Computed values

- Cr3Si-type Nb3Al: vdW-DF2 lattice constant a 5.287 Å; vs observed: a = 5.19 Å (A15)
- zinc-blende InP (F-43m, cubic): GGA-PBEsol lattice constant a 5.877 Å; vs observed: a = 5.87 Å (300 K)
- α-spodumene (LiAlSi2O6): r2SCAN+rVV10 lattice constant a 9.463 Å, lattice constant b 8.362 Å, lattice constant c 5.210 Å, cell angle β 110.32 degrees; vs observed: a = 9.474, b = 8.39, c = 5.219 Å (powder, 295 K, X-ray diffraction, on the paper's own axes)
- LaTe3 (Cmcm, orthorhombic): optB86b-vdW lattice constant a 4.410 Å, lattice constant b 26.345 Å, lattice constant c 4.411 Å; vs observed: a = 4.392, b = 26.245, c = 4.417 Å (powder XRD, on the paper's own axes)
- BaPd(IO3)4 (P1): vdW-DF-cx lattice constant a 5.697 Å, lattice constant b 7.262 Å, lattice constant c 7.933 Å, cell angle α 105.66 degrees, cell angle β 93.06 degrees, cell angle γ 113.10 degrees
- Ti5Si3 (P63/mcm): r²SCAN lattice constant a 7.453 Å, lattice constant c 5.126 Å; vs observed: a = 7.429 Å (Mn5Si3 type)
- Tl2SnS3 (C2/m, monoclinic): r2SCAN+D3 lattice constant a 23.069 Å, lattice constant b 3.855 Å, lattice constant c 7.387 Å, cell angle β 93.07 degrees
- Li2GeO3 (Cmc21, orthorhombic): revPBE+D3 lattice constant a 9.556 Å, lattice constant b 5.435 Å, lattice constant c 4.868 Å; vs observed: a = 9.634, b = 5.481, c = 4.843 Å (diffraction, on the paper's own axes)
- Mn2SiO4 (Pnma): BEEF-vdW lattice constant a 10.757 Å, lattice constant b 6.302 Å, lattice constant c 4.967 Å; vs observed: a = 10.601 Å (polycrystal, X-ray diffraction, on the paper's own axes)
- wurtz-stannite Cu2MgSiS4: RPBE lattice constant a 7.676 Å, lattice constant b 6.547 Å, lattice constant c 6.281 Å; vs observed: a = 7.563, b = 6.448, c = 6.179 Å (293 K, diffraction, on the paper's own axes)
- NaAsSe2 (Pbca, orthorhombic): vdW-DF3-opt2 lattice constant a 5.805 Å, lattice constant b 24.035 Å, lattice constant c 11.786 Å; vs observed: a = 5.83, b = 24.27, c = 11.82 Å (diffraction, on the paper's own axes)
- zircon-type NdVO4: r2SCAN0 lattice constant a 7.320 Å, lattice constant c 6.408 Å; vs observed: a = 7.329, c = 6.436 Å (zircon)